Calculations on Sr₂Rh₃Sn (space group R3̄m) with M06-SX yield a N(E) within ~0.4 eV of EF of 0.343 states/eV per atom.
Calculations on a neutral Te-on-Sc antisite (site 2 of 2) in Sc6As5Te (space group C2/m) (36-atom cell) with r²SCAN+D3(BJ) yield a N(E) within ~0.4 eV of EF of 0.278 states/eV per atom.
With MGGAC, we obtain for NiAg₂Al₄ (space group I4mm) a N(E) within ~0.4 eV of EF of 0.358 states/eV per atom.
Calculations on a neutral In-on-Zn antisite in ZrCoZnIn (space group F-43m) (32-atom cell) with DFT (r2SCAN) yield a N(E) within ~0.4 eV of EF of 0.330 states/eV per atom.
With DFT (r2SCAN), we obtain for Ti4CuSi4 (space group C2/m) a N(E) within ~0.4 eV of EF of 0.448 states/eV per atom.
Calculations on the neutral V_Se defect (6-fold site) in Zr₅P₂Se₄ (space group C2/m) (cell size N_atoms = 33) with rVV10 yield a N(E) within ~0.4 eV of EF of 0.481 states/eV per atom.
With DFT (PBEsol), we obtain for the Hf_Zr defect in Zr₄FeCo (space group I422) (1/16 substitution) a N(E) within ~0.4 eV of EF of 1.082 states/eV per atom.
With hybrid DFT (HSE06), we obtain for the neutral Ruᵢ defect in La₂Ru₂GeSi (space group P4mm) (cell size N_atoms = 24) a N(E) within ~0.4 eV of EF of 0.480 states/eV per atom.
Calculations on the Ba_Ti defect in Ti₃Sn (space group Pm3̄m) (1/24 substitution) with vdW-DF3-opt1 yield a N(E) within ~0.4 eV of EF of 1.405 states/eV per atom.
Calculations on L21 TaCo₂Al with optB88-vdW yield a N(E) within ~0.4 eV of EF of 0.603 states/eV per atom, a spin polarisation near the Fermi level of -8.67 % and a largest atomic spin magnetic moment of 0.905 μ_B. In experiments on it, the ordered moment is 0.75 μB (for Co).
With rVV10, we obtain for NbCr₂Se₆ (space group C2/m) a N(E) within ~0.4 eV of EF of 0.478 states/eV per atom, a spin polarisation near the Fermi level of 39.88 % and a largest atomic spin magnetic moment of 2.593 μ_B.
Calculations on Ru substituting for Rh in RhCu2In (space group P4/mmm) (1 in 8) with DFT (r2SCAN) yield a N(E) within ~0.4 eV of EF of 0.312 states/eV per atom.
With N12, we obtain for Hf₂IrAl₈ (space group P4/mmm) a N(E) within ~0.4 eV of EF of 0.363 states/eV per atom.
With DFT (PBEsol), we obtain for CdPtRh₂O₆ (space group Cmmm) a N(E) within ~0.4 eV of EF of 0.623 states/eV per atom.
Calculations on W2Mo2Si6GeC9 (space group Cm) (far pair) with vdW-DF3-opt2 yield a N(E) within ~0.4 eV of EF of 0.393 states/eV per atom.
With DFT (r2SCAN), we obtain for the P_S defect (site 1 of 4) in TaSn₃S₈ (space group P2/m) (1/16 substitution) a N(E) within ~0.4 eV of EF of 0.309 states/eV per atom.
With hybrid DFT (HSE06), we obtain for Ti substituting for V (10-fold site) in VNi (space group Pnma) (1 in 16) a N(E) within ~0.4 eV of EF of 0.557 states/eV per atom.
Calculations on LaPd₂Au (space group Pmma) with DFT (r2SCAN) yield a N(E) within ~0.4 eV of EF of 0.357 states/eV per atom.
With HISS, we obtain for the Ir_W defect in WAs₂ (tungsten diarsenide) (space group C2/m) (1/12 substitution) a N(E) within ~0.4 eV of EF of 0.249 states/eV per atom.
With LDA+SOC, we obtain for Y₆AuSe₅ (space group C2/m) a N(E) within ~0.4 eV of EF of 0.409 states/eV per atom.
Calculations on Sr2NiAuN (space group P4/mmm) with hybrid DFT (HSE06) yield a N(E) within ~0.4 eV of EF of 0.392 states/eV per atom.
Calculations on TiIrGa₅ (space group P4/mmm) with DFT (r2SCAN) yield a N(E) within ~0.4 eV of EF of 0.425 states/eV per atom.
Calculations on TlFeBr3 (space group Pnma) with DFT-LDA yield a N(E) within ~0.4 eV of EF of 0.812 states/eV per atom, a spin polarisation near the Fermi level of -99.99 % and a largest atomic spin magnetic moment of 3.326 μ_B.
Calculations on the neutral In_Sc defect in Sc₃Pd₂In₃ (space group P6̄2m) (cell size N_atoms = 24) with DFT (PBEsol) yield a N(E) within ~0.4 eV of EF of 0.563 states/eV per atom.
With hybrid DFT (HSE06), we obtain for Sb substituting for Sn in La9AlSn2 (space group P4/mmm) (1 in 4) a N(E) within ~0.4 eV of EF of 0.998 states/eV per atom.
Calculations on the Se_Te defect in Ti₃Te (space group P1) (1/8 substitution) with DFT (r2SCAN) yield a N(E) within ~0.4 eV of EF of 0.805 states/eV per atom.
Calculations on the neutral Vac_C defect (site 3 of 4) in Ti₅V₃C₄ (space group Cm) (cell size N_atoms = 36) with DFT (PBEsol) yield a N(E) within ~0.4 eV of EF of 0.771 states/eV per atom.
Calculations on the Pb_Al defect (next to 3 Al, 12 Fe and 1 Nb) in NbFe₈Al₃ (space group P3m1) (1/9 substitution) with DFT (r2SCAN) yield a N(E) within ~0.4 eV of EF of 0.627 states/eV per atom, a spin polarisation near the Fermi level of -15.29 %, a net magnetic moment of the simulation cell (spin only) of 52.06 μ_B and a largest atomic spin magnetic moment of 2.567 μ_B.
With r²SCAN+SOC, we obtain for the Ge_Sb defect in Ti₄C₂SbP (space group P6̄m2) (1/4 substitution) a N(E) within ~0.4 eV of EF of 0.440 states/eV per atom.
Calculations on the Zn_Cu defect in BaCu₂Al₃ (space group Cmcm) (1/8 substitution) with AM05 yield a N(E) within ~0.4 eV of EF of 0.280 states/eV per atom.
With mBEEF, we obtain for TiO (titanium(II) oxide) (space group Pm) a N(E) within ~0.4 eV of EF of 0.222 states/eV per atom.
With hybrid DFT (HSE06), we obtain for the Y_Ca defect in SrCa₂Mg₉ (space group R3̄m) (1/8 substitution) a N(E) within ~0.4 eV of EF of 0.513 states/eV per atom.